Within GGA-PBEsol, GeSiO4 in Cmmm is found to have a lowest zone-center optical phonon frequency (negative if imaginary) of 179.0 cm-1 and an orientationally averaged electronic relative permittivity εr,∞ of 3.928.

B2 AlSc in Pm-3m (-1.2% biaxial strain in the (001) plane) was studied in r²SCAN, where its atomic volume equals 19.1 Å^3/atom.

β-MnO2 in P42/mnm (at 5 GPa) was studied in optB86b-vdW, where its magnetic moment per atom equals 1.00 μ_B/atom.

Within GGA-PBEsol, orthorhombic O₆Pb₂Ti in C222 (remark: without LO-TO splitting) is found to have a highest phonon wavenumber at q = 0 (without LO–TO splitting) of 881 cm-1.

orthorhombic Ge₆Si₅Sn in Pmm2 was studied in PET-OMat-S (machine-learned potential) (remark: without LO-TO splitting), where its highest phonon wavenumber at q = 0 (without LO–TO splitting) equals 393 cm-1.

TaNbO5 in P21/m (+1.2% biaxial strain in the (001) plane) was studied in GGA-PBEsol, where its atomic volume equals 14.0 Å^3/atom.

orthorhombic Ge₂TaTi in Pmm2 was studied in GGA-PBE, where its density of states within about 0.2 eV of the Fermi energy equals 0.448 states/eV per atom and its average band velocity magnitude at EF equals 5.746 10⁵ m/s.

Within PBE+D3(BJ), trigonal ordered Sn₀.₅Ge₀.₅S₀.₅Se₁.₅ in P3m1 (-1.6% biaxial strain in the (0001) plane) is found to have a total energy per atom referenced to zero strain of 5.383 meV/atom and an average in-plane stress (tensile positive) of -2.317 GPa.

rhombohedral ordered Ge₀.₂Si₀.₈ in R3m (+1.5% biaxial strain in the (0001) plane) was studied in RPBE, where its calculated band gap equals 0.54 eV. Experimentally, Ge0.2Si0.8 (alloy, amorphous) has an optical gap of 1.62 eV (film, hydrogenated (a-Si1-xGex:H), glow discharge).

Within PET-OMAD-S (machine-learned potential), orthorhombic ordered Hf₀.₂₅Zr₀.₇₅O₂ in Amm2 (+1% uniaxial strain along [100]) is found to have a total energy per atom referenced to zero strain of 0.810 meV/atom and a uniaxial stress (tension positive) of 2.380 GPa.

tetragonal CaINNa₂ in P4/mmm (+3% uniaxial strain along [100], other dimensions held) was studied in GGA-PBE, where its mean nearest-neighbour distance equals 2.641 Å, its minimum distance from I to its nearest neighbors equals 3.430 Å and its maximum first-shell bond length around iodine equals 3.562 Å.

Within GGA-PBE, Ta4NbC5 in R-3m (-1.5% biaxial strain in the (0001) plane) is found to have a density of states within about 0.2 eV of the Fermi energy of 0.344 states/eV per atom, a total energy per atom referenced to zero strain of 9.940 meV/atom and an average in-plane stress (tensile positive) of -9.573 GPa.

Within GGA-PBEsol, tetragonal BaMn₂Sb₂ in I4/mmm (remark: not the ground state) is found to have a density of states within about 0.2 eV of the Fermi energy of 0.878 states/eV per atom, a spin polarization around the Fermi energy of -41.44 % and a largest on-site spin moment of 3.381 μ_B. As measured, BaMn2Sb2 (I4/mmm) has an ordered moment of 3.83 μB (tetragonal ThCr2Si2-type, single crystal, for Mn, 6 K, single-crystal neutron diffraction).

tetragonal Cu₄GaNbO₈ in I-4m2 was studied in LDA (remark: doubtful: the run may have ended in a false, metastable or unconverged electronic or spin state), where its density of states within about 0.4 eV of the Fermi energy equals 0.603 states/eV per atom and its largest on-site spin moment equals 0.000 μ_B.

Within rev-vdW-DF2, YNbO4 in P21 (-2% biaxial strain in the (001) plane) is found to have a calculated lowest direct band-gap energy E_dir of 2.904 eV. Experimentally, unstrained YNbO4 (C2/c) has a band gap of 4.4 eV (transmittance).

tetragonal HLiO in P4/nmm (-2.4% uniaxial strain along [110]) was studied in PBE+D3(BJ), where its lattice constant a equals 3.465 Å, its crystallographic density Dx equals 1.610 g cm⁻³, its mean nearest-neighbour distance equals 1.291 Å, its minimum distance from O to its nearest neighbors equals 0.969 Å, its maximum first-shell bond length around oxygen equals 0.969 Å and its mean strain normal to the load axis equals 0.643 %. Measurements on unstrained HLiO (tetragonal, P4/nmm) find a = 3.549, c = 4.334 Å (single crystal, single-crystal neutron diffraction) and a density of 1.46 g/cm³ (298 K).